{"compound": "La3MgBi5", "space_group": "P63/mcm", "method": "HSE06", "calculated E_gap [eV]": 0.00}
{"compound": "Cs2TlInTe4", "space_group": "#121", "method": "HSE06", "calculated E_gap [eV]": 1.31}
{"compound": "Rb2TiVBr6", "space_group": "#164", "method": "r2SCAN+U+rVV10", "calculated E_gap [eV]": 1.97}
{"compound": "KMgPO4", "space_group": "I-4", "method": "HSE06", "calculated E_gap [eV]": 6.52}
{"compound": "Rb2LiVI6", "space_group": "#12", "method": "r2SCAN+rVV10", "calculated E_gap [eV]": 0.79}
{"compound": "HgCdTe2", "space_group": "Pbam", "method": "r2SCAN+rVV10", "calculated E_gap [eV]": 0.72}
{"compound": "strontium perchlorate (Sr(ClO4)2)", "space_group": "#82", "method": "r2SCAN", "calculated E_gap [eV]": 6.62}
{"compound": "CsRbO", "space_group": "#166", "method": "HSE06", "calculated E_gap [eV]": 1.67}
{"compound": "LiTiPtIn", "space_group": "#216", "method": "HSE06 with spin-orbit coupling", "calculated E_gap [eV]": 1.38}
{"compound": "Ba4Cu3ScO8", "space_group": "#139", "method": "r2SCANh", "calculated E_gap [eV]": 2.24}
{"compound": "KPd2Br4Cl", "space_group": "#9", "method": "HSE06", "calculated E_gap [eV]": 2.07}
{"compound": "Cs2KYF6", "space_group": "Fm-3m", "method": "r2SCAN0", "calculated E_gap [eV]": 10.09}
{"compound": "Ho2PoS2", "space_group": "#71", "method": "HSE06", "remark": "4f levels left out", "calculated E_gap [eV]": 2.15}
{"compound": "Li2ScPd2As2", "space_group": "#166", "method": "r2SCAN", "calculated E_gap [eV]": 0.00}
{"compound": "Na2Al3Ti2O9", "space_group": "Cm", "method": "HSE06", "calculated E_gap [eV]": 1.98}
{"compound": "NaLaTe4", "space_group": "#125", "method": "r2SCAN+rVV10", "calculated E_gap [eV]": 0.59}
{"compound": "Mg2Ni12P7", "space_group": "P-6", "method": "r2SCAN", "calculated E_gap [eV]": 0.00}
{"compound": "Cs2ThF6", "space_group": "#225", "method": "DD-r2SCANH with spin-orbit coupling", "calculated E_gap [eV]": 11.46}
{"compound": "PtAu3", "space_group": "#166", "method": "r2SCAN+rVV10", "calculated E_gap [eV]": 0.00}
{"compound": "Mg3Hf2Ta2S8", "space_group": "Cm", "method": "HSE06", "calculated E_gap [eV]": 0.66}
{"compound": "lithium carbonate (Li2CO3)", "space_group": "#152", "method": "PBE0", "calculated E_gap [eV]": 8.52, "experiment": "Li2CO3 (C2/c): optical gap 7.5 eV (roughly, between 7.1 and 7.6 eV by the onset's assumed shape, at 295 K, by reflection electron energy loss spectroscopy)"}
{"compound": "Tl3BaInTe3", "space_group": "Fmm2", "method": "HSE06", "calculated E_gap [eV]": 0.41}
{"compound": "indium(III) chloride (InCl3)", "space_group": "#36", "method": "PBE", "calculated E_gap [eV]": 3.55}
{"compound": "SrCu2As2", "space_group": "I4/mmm", "method": "HSEsol", "calculated E_gap [eV]": 0.00, "experiment": "band gap 0 eV (metallic, no gap)"}
{"compound": "LiScS2", "space_group": "#166", "method": "HSE06", "calculated E_gap [eV]": 2.52}
{"compound": "CaBe2TeO6", "space_group": "#148", "method": "DD-r2SCANH with spin-orbit coupling", "calculated E_gap [eV]": 7.41}
{"compound": "Rb3YCl6", "space_group": "#14", "method": "G0W0 with spin-orbit coupling", "calculated E_gap [eV]": 8.69}
{"compound": "AgNiCl3", "space_group": "R3c", "method": "HSE06", "calculated E_gap [eV]": 3.39}
{"compound": "LiOH·H2O", "space_group": "#12", "method": "HSE06", "calculated E_gap [eV]": 6.71}
{"compound": "NbFe4Al5", "space_group": "#129", "method": "r2SCAN", "calculated E_gap [eV]": 0.78}
{"compound": "Ca2HfSe4", "space_group": "#122", "method": "r2SCAN", "calculated E_gap [eV]": 1.53}
{"compound": "Sr2BN2H", "space_group": "#166", "method": "HSE06", "calculated E_gap [eV]": 4.05}